DFT results

According to WC, monoclinic Ga₂O₃ ((100) plane strained biaxially by -1.2%) has a calculated electronic band gap of 2.24 eV. Experiment gives unstrained Ga2O3 (β, C2/m) a band gap of 5.0 eV. According to HSE, La₄BiSbO₄ (#65) has an aggregate compressional wave velocity V_P of 4.020 km s⁻¹, a v_t (polycrystal) of 2.201 km s⁻¹ and an elastic Debye temperature θ_D of 256.1 K. According to TM, MnAu5 (P-62m) (at 9 GPa) has a net spin moment of 0.71 Bohr magnetons per atom. At the GGA-PBEsol level, Cu₂InGaS₄ (#82) shows a v_t (polycrystal) of 2.587 km s⁻¹ and an elastic Debye temperature θ_D of 320.9 K. At the GGA-PBEsol level, Ga₂BAs₂Sb (#44) (remark: doubtful) shows a low-frequency dielectric constant of 15.3. According to rVV10, Sr2K3TlO4 (Cm) has an avg. distance from Tl to its 3 NNs of 2.474 Å and an avg. distance from K to its 3 NNs of 2.607 Å. At the DD-RSH-CAM level, CaMgSe₂ (#166) shows a calculated lowest direct bandgap of 3.911 eV. According to MACE-MPA-0+D3(BJ) (machine-learned potential), BaZnAsH (#156) has a B_0 of 52 GPa. According to SOGGA, CoAl₇ (#225) (in the CoPd₇ lattice) has an average DOS within approximately ±0.2 eV of the Fermi level of 0.507 states/eV per atom and a largest local magnetic moment (spin contribution) of 0.000 μB. At the r²SCAN level, TiVPd₂Si₄ (#123) shows a frequency of the lowest Γ-point optical mode (negative values denote imaginary frequencies) of 78.92 1/cm. According to r²SCAN, tetragonal scheelite BiVO₄ (#88) (under uniaxial strain of -1% in the [001] direction) has an a of 5.137 Å, a c-axis length of 11.51 Å, a ρ_calc of 7.087 g/cm³, a mean nearest-neighbour distance of 1.842 Å, a shortest Bi–neighbor distance in the first coordination shell of 2.436 Å and a longest Bi bond length in the first coordination shell of 2.459 Å. When unstrained BiVO4 (pucherite, Pbcn) is measured, the density is 6.57 g/cm³ (calculated from X-ray cell). When unstrained BiVO4 (tetragonal scheelite type, I41/a) is measured, a = 5.147, c = 11.722 Å. At the r²SCAN level, LaNi₄Ag (#216) shows a V/N of 14.7 Å³/atom. According to HSE, HfRhCuSn (F-43m) (remark: without LO-TO splitting) has a highest optical phonon frequency at Γ of 168 1/cm. At the r²SCAN level, CsVOBrCl₃ (#1) (+2% equibiaxial strain in (100), other strain components zero) (remark: doubtful) shows a low-frequency dielectric constant of 6.5. According to GGA-PBEsol, InGa5BAs7 (R3m) (-1.5% uniaxial strain along [0001]) (remark: without LO-TO splitting) has a highest optical phonon frequency at Γ of 632 1/cm. At the SevenNet-0 (machine-learned potential) level, open-framework Si (Si24) ((010) plane strained biaxially by -0.5%) shows a strain energy E_s of 0.395 meV atom⁻¹ and a direction-averaged in-plane stress σ_ip (positive for tension) of -0.567 GPa. According to rVV10, Hf₂TiSe₃Te₃ (#156) (under 2 GPa pressure) has a V/N of 26.0 Å³/atom. At the GGA-PBEsol level, BiSeO (#139) shows a heat of formation of -0.81 eV per atom. According to GGA-PBEsol, HfZr₂SiO₈ (#121) has a frequency of the lowest Γ-point optical mode (negative values denote imaginary frequencies) of 126.8 1/cm, an average ε_∞ of 4.940, a mean long-wavelength refractive index of 2.223 and a Δn (n_e − n_o) of -0.083. At the rev-vdW-DF2 level, TiPdGe (P-62m) shows a frequency of the lowest Γ-point optical mode (negative values denote imaginary frequencies) of 68.50 1/cm. At the r²SCAN level, Zn₂STe (#122) shows a V/N of 23.7 Å³/atom. At the r²SCAN level, NbPd₂Sn (#225) shows a V/N of 17.1 Å³/atom. At the PBE0 level, CaSnO₃ (#148) shows a V/N of 13.3 Å³/atom. In experiments on it, the volume is 13.29 Å³/atom (diffraction). According to r²SCAN, BaYBS₄ (#12) has a V/N of 23.3 Å³/atom.